We ran r2SCAN on a dilute P impurity in CoGaGe₂ (space group Cmcm, orthorhombic) and found that its solution energy of P relative to its pure element is 0.08 eV, its solution energy of P at the solubility limit is 1.16 eV and its volume change per P solute atom is -1.9 Å³. We ran HSE06 on TlCr₃O₈ (space group C2/m, monoclinic) and found that its heat of formation is -1.58 eV/atom. When Sn (space group Fm-3m) is calculated with r2SCAN, the volume is 27.3 Å^3/atom. Measurements on Sn (I41/amd) find a volume of 27.06 Å³/atom (298 K, diffraction). We ran r2SCAN+rVV10 on Zr4ZnGa10Al (space group Pmm2) and found that its heat of formation is -0.53 eV/atom.